fluorite CdF2 (Fm-3m), on the lattice of CaF2
functional: GGA-PBEsol
remark: without LO-TO splitting
highest-frequency Γ mode without LO–TO splitting: 293 cm⁻¹
measured: unstrained CdF2 (Fm-3m): highest zone-centre phonon = 315 cm⁻¹ (300 K, Raman scattering)

Sc₂SeTe₂ (No. 166)
functional: vdW-DF-cx
heat of formation: -1.43 eV/atom

Ti₃NbN₄ (No. 166)
functional: PET-OMat-S (machine-learned potential)
remark: without LO-TO splitting
highest-frequency Γ mode without LO–TO splitting: 573 cm⁻¹

InGaNSb (No. 26), -2% axial strain in the [001] direction
functional: DFT-LDA
volume per atom: 20.6 Å³ per atom

Cd₃SeTe₂ (No. 156)
functional: TPSS
calculated minimum direct band gap: 0.453 eV

CdSbS₂Br (No. 12), +1.5% axial strain in the [100] direction
functional: r²SCAN
volume per atom: 25.5 Å³ per atom
measured: unstrained CdSbS2Br (C2/m): volume = 24.56 Å³/atom (293 K, diffraction)

L12 NiAu₃ (No. 221), +3% axial strain in the [110] direction
functional: MACE-MPA-0 (machine-learned potential)
strain energy: 3.539 meV/atom
uniaxial stress σ (positive in tension): 2.068 GPa

GeHfCSn (No. 160)
functional: MACE-MPA-0 (machine-learned potential)
remark: doubtful: it includes the strain energy of another functional's geometry
heat of formation: 0.13 eV/atom

Mn (No. 229)
functional: GGA-PBEsol
remark: not the ground state
magnetization M: 0.70 Bohr magnetons per atom

PtGe (No. 186)
functional: GGA-PBEsol
density of states N(E) averaged over approximately EF ± 0.2 eV: 0.402 states/eV per atom

ordered Sn₀.₂Si₀.₈C (No. 160)
functional: GGA-PBE
hole conductivity effective mass (directional harmonic mean): 0.578 m₀

InGaAsSb (No. 25), (001)-plane biaxial strain: +2.4%, cell clamped out of plane
functional: GGA-PBE
strain energy: 10.14 meV/atom
average in-plane stress (σxx + σyy)/2 (tensile > 0): 2.205 GPa